DFT results

Cr3Si-type V$_{3}$Ge was studied in LAK, where its a-axis lattice constant equals 4.860 angstrom. As measured, V3Ge (Pm-3n) has a = 4.783 Å (Cr3Si type). half-Heusler HoNiSb was studied in GGA-PBEsol, where its a-axis lattice constant equals 6.235 angstrom. In the lab, it shows a = 6.262 Å (MgAgAs type (half-Heusler)). Within GGA-PBE, olivine LiMnPO$_{4}$ is found to have an a-axis lattice constant of 10.533 angstrom, a lattice constant b of 6.141 angstrom and a cell parameter along the c axis of 4.781 angstrom. Experimentally, LiMnPO4 (Pnma) has a = 10.456 Å (olivine, powder XRD, on the paper's own axes). Li$_{2}$PbGeS$_{4}$ in #121 was studied in vdW-DF2, where its a-axis lattice constant equals 6.571 angstrom and its cell parameter along the c axis equals 8.518 angstrom. Measurements on it find a = 6.522, c = 7.76 Å (tetragonal, 173 K).